Simulation summary

crystal & symmetry & case & theory & remark & result & experiment \\
\hline
MgPb3O4 & I4mm & +1.5% biaxial strain in the (001) plane & DFT (LDA) & - & total energy per atom referenced to zero strain 3.637 meV per atom; ⟨σ∥⟩ (tension positive) 2.113 GPa & - \\
VReSe₄ & P6̄m2 & - & rev-vdW-DF2 & - & density of electronic states g(E) within roughly 0.2 eV on either side of the Fermi level 0.763 states/eV per atom; spin polarization around the Fermi energy -7.41 %; maximum local spin moment 0.544 Bohr magnetons & - \\
ordered Sn₀.₅Ge₀.₂₅Si₀.₂₅ & P3m1 & P = 4.5 GPa & DFT-PBE & without LO-TO splitting & ω_max(Γ) 354 cm^-1 & - \\
CaZrNi₄Ge₄ & C2/m & - & PET-OMat-S (machine-learned potential) & - & bulk modulus 121 GPa & - \\
Rb₂MnVF₈ & P2/c & - & PBE+U & - & formation energy from the elements -3.09 eV per atom & - \\
Co₃Cu₃Sb₂ & P4̄m2 & - & DFT-r2SCAN & - & magnetic moment 0.54 Bohr magnetons per atom & - \\
Ag & C2/m & (001)-plane biaxial strain: +2.4% & SCC-DFTB (tight binding) & - & average volume per atom 19.3 A^3/atom & unstrained Ag (Fm-3m): volume = 17.06 Å³/atom (diffraction) \\
HfNbTi₂O₈ & P4̄m2 & - & DFT-PBEsol & - & calculated bandgap energy 0.00 eV & - \\
MgGeN₂ & P3m1 & (0001)-plane biaxial strain: -2.25% & DFT (LDA) & - & total energy per atom referenced to zero strain 12.95 meV per atom; ⟨σ∥⟩ (tension positive) -8.359 GPa & - \\
MnCo3Ni & R3m & - & MEAM (force field) & without LO-TO splitting & ω_max(Γ) 276 cm^-1 & - \\
CrFeAl₂Ge₂ & P4̄m2 & - & DFT-PBEsol & - & average volume per atom 14.5 A^3/atom & - \\
Mg₅Zn₂S₇ & Immm & - & DFT-PBEsol & - & effective mass of electrons 0.48 m₀ & - \\
CdF2 & P3121 & - & PET-MAD-S 1.6 (machine-learned potential) & - & formation energy from the elements -2.34 eV per atom & CdF2 (Fm-3m): formation enthalpy = -700 kJ/mol (298 K, thermochemical tables) \\
TaSnSe4 & - & sheet & DFT-PBEsol & - & work function φ 5.29 eV & - \\
AgCuMn₂As₂ & P4̄m2 & - & DFT-PBE & - & magnetic moment 1.07 Bohr magnetons per atom & - \\
BaCd₂Sb₂ & P3̄m1 & - & RPBE & doubtful & density of electronic states g(E) within roughly 0.2 eV on either side of the Fermi level 0.036 states/eV per atom & - \\
LuAgZnP2 & P3m1 & - & DFT-PBEsol & doubtful & effective mass of electrons 0.36 m₀ & - \\
BaSnGe₃O₉ & P6̄c2 & - & WC & - & calculated bandgap energy 2.89 eV & - \\
Mg2Cu3O5 & Imm2 & - & optB88-vdW & - & density of electronic states g(E) within roughly 0.2 eV on either side of the Fermi level 0.818 states/eV per atom & - \\
InFeO₃ & R32 & ε_[0001] = +3%, uniaxial & SevenNet-0 (machine-learned potential) & - & total energy per atom referenced to zero strain 4.934 meV per atom; uniaxial normal stress (compression negative) 4.534 GPa & - \\
ordered GeS₀.₅Te₀.₅ & Cm & P = 2 GPa & HSE06@PBE & - & calculated lowest direct bandgap 0.747 eV & - \\
SnZnO2 & P21/m & - & DFT (LDA) & doubtful: it includes the strain energy of another functional's geometry & formation energy from the elements -1.46 eV per atom & - \\
GaAlB2N4 & P-6m2 & at 2 GPa & PBE+D3(BJ) & - & calculated lowest direct bandgap 2.476 eV & - \\
LiBiPb₂O₆ & P4/mmm & - & MACE-MPA-0 (machine-learned potential) & - & formation energy from the elements -0.96 eV per atom & - \\